DFT results

SevenNet-0 (machine-learned potential) predicts that IrRh4 [I4/m] has a volume of 14.3 Å³/atom.
MACE-MPA-0 (machine-learned potential) predicts that gold indium antimonide (Au$_4$InSb$_3$) [Cmmm, orthorhombic] ((010) biaxial strain, ε = -1.5%) has an energy relative to the unstrained cell of 5.002 meV/atom and a mean in-plane stress, positive in tension of -2.354 GPa.
r²SCAN predicts that rubidium lead telluride (Rb$_2$Pb$_3$Te$_5$) [C2/m, monoclinic] has a volume of 41.3 Å³/atom.
GAM gives the Nb-Mo-Ru compound Nb$_3$MoRu$_2$ [P4/mmm, tetragonal] an elastic constant C44 of 106.1 GPa, a Poisson's ratio (Hill average) of 0.304, a longitudinal speed of sound in a polycrystal of 6.021 km/s, a transverse speed of sound in a polycrystal of 3.193 km/s and an elastic Debye temperature of 419.4 K.
r²SCAN predicts that the Ca-Ir-In compound CaIrIn [Pnma, orthorhombic] has a density of 8.806 g/cm³, a mean distance to the nearest neighbour of 2.828 Å, a lattice constant a of 7.258 Å, a lattice constant b of 4.400 Å, a lattice constant c of 8.197 Å and a mean distance from the Ir site to its 9 nearest neighbours of 2.944 Å.
SCAN gives SnZnSeTe [Amm2, orthorhombic] (remark: doubtful: it includes the strain energy of another functional's geometry) a formation energy of -0.08 eV/atom.
PBEsol gives CaMg5As4 [P-3m1] (+2% biaxial strain in the (0001) plane) a hole mass (harmonic mean over directions) of 0.176 m_e, an energy relative to the unstrained cell of 6.568 meV/atom and a mean in-plane stress, positive in tension of 2.334 GPa.
PBEsol predicts that ordered LaScHf$_{0.5}$Zr$_{0.5}$Pt$_2$ [C222, orthorhombic] (+2.25% shear deformation between [100] and [001]) has a density of states within about 0.2 eV of the Fermi level of 0.802 states/eV per atom, an energy relative to the unstrained cell of 1.764 meV/atom and a shear stress of 1.112 GPa.
PBEsol gives the Mg-Sc-Al compound MgScAl$_6$ [P4/mmm, tetragonal] ((001) biaxial strain, ε = +1%) a volume of 17.5 Å³/atom.
PBEsol gives cesium hexafluoromanganate(IV) [P-3m1, trigonal] ((0001) biaxial strain, ε = -2%) a largest spin moment on one atom of 2.692 μB, a magnetocrystalline anisotropy (positive for an easy axis) of 0.007 meV/atom, a magnetocrystalline anisotropy per volume (positive for an easy axis) of 0.067 MJ/m³, an orbital moment of the most magnetic element of -0.024 μB, an energy relative to the unstrained cell of 3.072 meV/atom and a mean in-plane stress, positive in tension of -1.163 GPa.
GFN1-xTB (tight binding) gives GaAl2P3 [P3m1] (-0.8% uniaxial strain along [0001]) (remark: without LO-TO splitting) a highest zone-center phonon of 398 cm-1.
r²SCAN gives GaSb$_3$P$_3$As [Pm, monoclinic] (remark: doubtful: it relaxed to a cell whose proportions differ from the given one's by over 8%) a density of states within about 0.2 eV of the Fermi level of 0.145 states/eV per atom.
OFR2 predicts that NiAs-type aluminum arsenide (ε_[0001] = +1%, uniaxial) has a volume of 18.1 Å³/atom. In the lab, unstrained AlAs (F-43m) shows a volume of 22.67 Å³/atom (diffraction).
r²SCAN predicts that Cs2Zn2SbP [Pmmn] has a volume of 32.4 Å³/atom.
MACE-MPA-0 (machine-learned potential) predicts that Nb2NiAl3 [R-3m] (remark: without LO-TO splitting) has a highest zone-center phonon of 472 cm-1.
rev-vdW-DF2 gives SbS2 [Pa-3] a density of states within about 0.4 eV of the Fermi level of 0.756 states/eV per atom and an energy relative to the C2/m structure of 244.1 meV/atom.